We ran hybrid DFT (HSE06) on ordered Hf0.5Zr0.5Br2 [P21/m] and found that its calculated bandgap is 1.0 eV. When BaAg2PbS4 [I222] is calculated with hybrid DFT (HSE06), the calculated bandgap is 0.6 eV. When potassium zinc arsenide (KZnAs) [P213] is calculated with r²SCAN+rVV10, the calculated bandgap is 1.1 eV. When ordered RbBr0.5Cl0.5 [R-3m] is calculated with hybrid DFT (HSE06), the calculated bandgap is 5.7 eV. When K2AgAsSe4 [Fddd] is calculated with DFT (PBE), the calculated bandgap is 0.7 eV. When Ca3Si2P4 [P21/c] is calculated with hybrid DFT (HSE06), the calculated bandgap is 1.5 eV. When calcium aluminum oxide (Ca3Al2O6) [R-3c] is calculated with r²SCANh, the calculated bandgap is 6.1 eV. When KAlICl3 [Pna21] is calculated with DFT (r2SCAN), the calculated bandgap is 4.9 eV. We ran hybrid DFT (HSE06) on copper gold oxide (Cu3Au2O6) [C2] and found that its calculated bandgap is 1.8 eV. We ran r²SCAN+rVV10 on Be(OH)2 [I-43m] and found that its calculated bandgap is 4.2 eV. When BaAg2SiS4 [I222] is calculated with hybrid DFT (HSE06), the calculated bandgap is 1.9 eV. As measured, BaAg2SiS4 (I-42m) has a band gap of 2.2 eV (powder, diffuse reflectance). When cesium iron sulfide (Cs3FeS5) [C2/m] is calculated with r²SCAN+rVV10, the calculated bandgap is 0.9 eV.